Relaxed structures from a DFT study of 2H-MoS2 (P63/mmc) with Se on 1% of the S sites (3.7×10²⁰ cm⁻³); bulk layered crystal, periodic array of neutral dopants, at the undoped r2SCAN+rVV10 lattice

They can include metastable forms, forms that only their symmetry keeps from distorting, and reference structures, such as a clean host or a free molecule. Many lattices were held, and may come from another functional.

A doped cell (50 Mo, 99 S and 1 Se atoms), relaxed in r2SCAN+rVV10 on the undoped crystal's lattice:
150
Lattice="0 0 -12.4361 7.933 -13.7404 0 -7.933 -13.7404 0" pbc="T T T"
S 0 -23.816 -10.89
S -1.587 -21.067 -10.888
S 1.587 -21.067 -10.888
S -3.173 -18.32 -10.886
S 0 -18.32 -10.886
S 3.173 -18.32 -10.886
S -4.758 -15.574 -10.888
S -1.586 -15.573 -10.886
S 1.586 -15.573 -10.886
S 4.758 -15.574 -10.888
S -6.346 -12.825 -10.89
S -3.171 -12.825 -10.888
S 0 -12.825 -10.886
S 3.171 -12.825 -10.888
S 6.346 -12.825 -10.89
S -4.758 -10.075 -10.889
S -1.586 -10.076 -10.886
S 1.586 -10.076 -10.886
S 4.758 -10.075 -10.889
S -3.173 -7.328 -10.886
S 0 -7.328 -10.886
S 3.173 -7.328 -10.886
S -1.587 -4.581 -10.886
S 1.587 -4.581 -10.886
S 0 -1.834 -10.889
Mo 0 -25.649 -9.332
Mo -1.588 -22.9 -9.332
Mo 1.588 -22.9 -9.332
Mo -3.173 -20.152 -9.328
Mo 0 -20.152 -9.329
Mo 3.173 -20.152 -9.328
Mo -4.76 -17.405 -9.328
Mo -1.587 -17.405 -9.328
Mo 1.587 -17.405 -9.328
Mo 4.76 -17.405 -9.328
Mo -6.346 -14.658 -9.332
Mo -3.173 -14.657 -9.329
Mo 0 -14.656 -9.328
Mo 3.173 -14.657 -9.329
Mo 6.346 -14.658 -9.332
Mo -4.758 -11.908 -9.332
Mo -1.586 -11.908 -9.328
Mo 1.586 -11.908 -9.328
Mo 4.758 -11.908 -9.332
Mo -3.173 -9.16 -9.329
Mo 0 -9.16 -9.328
Mo 3.173 -9.16 -9.329
Mo -1.587 -6.412 -9.328
Mo 1.587 -6.412 -9.328
Mo 0 -3.665 -9.329
S 0 -23.813 -7.777
S -1.587 -21.069 -7.772
S 1.587 -21.069 -7.772
S -3.173 -18.321 -7.77
S 0 -18.321 -7.77
S 3.173 -18.321 -7.77
S -4.76 -15.572 -7.772
S -1.587 -15.572 -7.77
S 1.587 -15.572 -7.77
S 4.76 -15.572 -7.772
S -6.344 -12.826 -7.777
S -3.174 -12.824 -7.772
S 0 -12.824 -7.77
S 3.174 -12.824 -7.772
S 6.344 -12.826 -7.777
S -4.76 -10.077 -7.772
S -1.587 -10.076 -7.77
S 1.587 -10.076 -7.77
S 4.76 -10.077 -7.772
S -3.173 -7.328 -7.77
S 0 -7.328 -7.769
S 3.173 -7.328 -7.77
S -1.587 -4.58 -7.77
S 1.587 -4.58 -7.77
S 0 -1.832 -7.772
Se 0 -25.649 -4.826
S -1.594 -22.888 -4.666
S 1.594 -22.888 -4.666
S -3.174 -20.151 -4.664
S 0 -20.15 -4.663
S 3.174 -20.151 -4.664
S -4.759 -17.406 -4.664
S -1.586 -17.404 -4.664
S 1.586 -17.404 -4.664
S 4.759 -17.406 -4.664
S -6.339 -14.669 -4.666
S -3.171 -14.658 -4.663
S 0 -14.657 -4.664
S 3.171 -14.658 -4.663
S 6.339 -14.669 -4.666
S -4.745 -11.908 -4.666
S -1.584 -11.908 -4.664
S 1.584 -11.908 -4.664
S 4.745 -11.908 -4.666
S -3.171 -9.159 -4.665
S 0 -9.16 -4.665
S 3.171 -9.159 -4.665
S -1.587 -6.412 -4.665
S 1.587 -6.412 -4.665
S 0 -3.666 -4.665
Mo 0 -23.796 -3.114
Mo -1.589 -21.064 -3.104
Mo 1.589 -21.064 -3.104
Mo -3.173 -18.321 -3.105
Mo 0 -18.32 -3.105
Mo 3.173 -18.321 -3.105
Mo -4.757 -15.577 -3.104
Mo -1.586 -15.573 -3.105
Mo 1.586 -15.573 -3.105
Mo 4.757 -15.577 -3.104
Mo -6.329 -12.835 -3.114
Mo -3.168 -12.825 -3.104
Mo 0 -12.824 -3.105
Mo 3.168 -12.825 -3.104
Mo 6.329 -12.835 -3.114
Mo -4.758 -10.075 -3.108
Mo -1.586 -10.076 -3.106
Mo 1.586 -10.076 -3.106
Mo 4.758 -10.075 -3.108
Mo -3.172 -7.328 -3.106
Mo 0 -7.328 -3.107
Mo 3.172 -7.328 -3.106
Mo -1.587 -4.581 -3.106
Mo 1.587 -4.581 -3.106
Mo 0 -1.835 -3.108
S 0 -25.649 -1.584
S -1.588 -22.899 -1.549
S 1.588 -22.899 -1.549
S -3.175 -20.151 -1.546
S 0 -20.15 -1.546
S 3.175 -20.151 -1.546
S -4.76 -17.407 -1.546
S -1.586 -17.404 -1.547
S 1.586 -17.404 -1.547
S 4.76 -17.407 -1.546
S -6.346 -14.659 -1.549
S -3.171 -14.658 -1.546
S 0 -14.657 -1.547
S 3.171 -14.658 -1.546
S 6.346 -14.659 -1.549
S -4.757 -11.908 -1.549
S -1.584 -11.907 -1.546
S 1.584 -11.907 -1.546
S 4.757 -11.908 -1.549
S -3.173 -9.16 -1.548
S 0 -9.159 -1.548
S 3.173 -9.16 -1.548
S -1.586 -6.413 -1.548
S 1.586 -6.413 -1.548
S 0 -3.665 -1.548
